Calculated properties

Q: What does PBE give for the (1 1 0) face of zircon-type hafnium orthosilicate (thickness t = 9.4 Å)?
A: The ionization potential is 7.9 eV.

Q: What does MACE-MPA-0 (machine-learned potential) give for the (11-20) face of CdN2Si in R3m (thickness t = 9.5 Å)?
A: The surface energy is 0.3 J/m2.

Task: estimate the revTPSS result for the neutral Cd vacancy (V_Cd) in CdPbSeTe in R3m (supercell size: 28 atoms).
Answer: theoretical widest gap near the Fermi level 0.541 eV and theoretical gap between filled and empty levels 0.000 eV

Q: What does PBE give for the (1 1 0) face of chalcopyrite copper aluminum telluride (thickness t = 6.5 Å)?
A: The electron affinity is 4.9 eV.

Q: What does HSE03 give for BrI3Na4O12 in R3 (remark: doubtful: it includes the strain energy of another functional's geometry)?
A: The energy of mixing from NaO3Br and NaO3I in the P213 structure is 3.374 meV/atom.

Q: What does RPBE give for smithsonite (ZnCO3) in R-3c?
A: The theoretical band gap is 3.5 eV.

Q: What does rev-vdW-DF2 give for substitutional Sb on the S site (Sb_S) (next to 3 Ta) in MoS4Ta in P-6m2 (1-in-16 replacement)?
A: The density of states within about 0.4 eV of the Fermi level is 0.315 states/eV per atom.

Task: estimate the PET-OMat-S (machine-learned potential) result for NiPdPt2Si4 in Pm.
Answer: volume 15 Å³/atom

Q: What does PW91 give for PdPtSe4O10 in P-1?
A: The electron effective mass is 2.28 m_e.

Task: estimate the PBE result for the (10-10) face of Al5Mo in P6_322 (thickness t = 8.5 Å).
Answer: density of states within about 0.2 eV of the Fermi level 0.526 states/eV per atom

Task: estimate the r2SCAN result for the neutral Sn vacancy (V_Sn) in SSeSn2 in R-3m (28-atom supercell, referenced to the pure elements) (remark: doubtful: it includes the strain energy of another functional's geometry).
Answer: formation energy 0.3 eV

Task: estimate the SevenNet-0 (machine-learned potential) result for a neutral O vacancy (site 4 of 6) in Ga3AlO6 in Cm (30-atom cell, from the pure elements).
Answer: formation energy 5.3 eV

Q: What does r2SCAN+rVV10 give for SSe5Sn2Zr in P3m1?
A: The theoretical widest gap near the Fermi level is 0.694 eV and the theoretical gap between filled and empty levels is 0.694 eV.

Q: What does HSE06@PBE give for C4GeN8Si in P-43m?
A: The theoretical band gap is 5.5 eV.

Q: What does PBE+D3(BJ) give for the (11-20) face of BIn2PSb2 in P3m1 (thickness t = 8.4 Å)?
A: The ionization potential is 4.5 eV.

Q: What does PBEsol give for the (11-20) face of CMoNTa in P3m1 (thickness t = 5.8 Å)?
A: The surface energy is 2.8 J/m2.

Q: What does LDA give for a neutral La vacancy in KLaTi2O6 in P4/mmm (40-atom cell)?
A: The mean outward shift of the defect site's first shell of neighbours is 0.106 Å and the largest shift of a host atom is 0.129 Å.

Q: What does LDA give for the (1 0 0) face of AlCu3In2O6 in C2/m (thickness t = 14.3 Å) (remark: doubtful: it includes the strain energy of another functional's geometry)?
A: The surface energy is 2.1 J/m2.

Q: What does PBEsol give for Sb substituting for Si in TiSiC2 in R3m (under -1% of biaxial strain in the (0001) plane (on the ordered crystal's own axes), 1 in 16)?
A: The lattice constant a is 3.138 Å, the lattice constant c is 16.20 Å, the mean distance from the doped site to its 4 nearest neighbours is 2.094 Å and the change in volume per atom is 0.761 %.

Q: What does PBEsol give for the (1 1 0) face of CsCl-type MgSc (thickness t = 10.1 Å)?
A: The mean distance to the nearest neighbour is 3.071 Å, the distance between the film's outermost nuclei is 8.127 Å and the shortest distance between two atoms is 3.040 Å.

Q: What does WC give for AlGaInP3 in P3m1 (remark: doubtful: it includes the strain energy of another functional's geometry)?
A: The formation energy is -0.4 eV/atom.

Task: estimate the PBE result for the (001) surface of B20 RuGe in P213 (4.9 Å film).
Answer: mean distance to the nearest neighbour 2.415 Å, distance between the film's outermost nuclei 3.098 Å and shortest distance between two atoms 2.415 Å

Q: What does PBEsol give for a sheet of BN in P-6m2 (1 layer)?
A: The theoretical smallest direct gap is 4.628 eV.
Experiment gives BN (hexagonal (h-BN), P63/mmc) a smallest direct gap of 6.4 eV (film, 300 K, photocurrent spectroscopy).

Q: What does PBEsol give for the (1 0 0) face of dimanganese antimonide in P4/nmm (thickness t = 3.9 Å) (remark: not the ground state)?
A: The work function is 4.2 eV.

Q: What does PBEsol give for the (0 0 1) face of platinum digermanide in Pnnm (thickness t = 5.8 Å)?
A: The work function is 4.7 eV.

Q: What does MACE-MPA-0 (machine-learned potential) give for ScGaBiAlO6 in R3?
A: The volume is 11 Å³/atom.

Task: estimate the MACE-MPA-0 (machine-learned potential) result for the neutral N vacancy (V_N) in NSc3Se3 in P-62m (28-atom supercell, referenced to the pure elements) (remark: doubtful: it includes the strain energy of another functional's geometry).
Answer: formation energy 1.4 eV

Q: What does LDA give for a (110)-cut slab of AlRu (about 8 Å thick, with gallium in place of the outermost aluminum)?
A: The mean distance to the nearest neighbour is 2.540 Å, the height between the outermost atoms is 6.403 Å and the distance from a replaced site to the nearest atom of the rest of the film is 2.564 Å.

Task: estimate the r2SCAN+rVV10 result for a two-dimensional crystal of S2Se2SnZr in Pm (1 ML).
Answer: work function 6.2 eV

Q: What does RPBE give for a neutral C interstitial in rhombohedral Al4C3 in R-3m (28-atom cell)?
A: The theoretical gap between filled and empty levels is 0.000 eV.

Task: estimate the PBE result for a neutral Ru vacancy (site 2 of 3) in Ru5Pt in P-6m2 (under +1.5% of biaxial strain in the (0001) plane, 24-atom cell).
Answer: density of states within about 0.4 eV of the Fermi level 1.114 states/eV per atom

Task: estimate the LDA result for a two-dimensional crystal of 1T-SSeSn (layer count 5) (remark: doubtful).
Answer: electron affinity 6.4 eV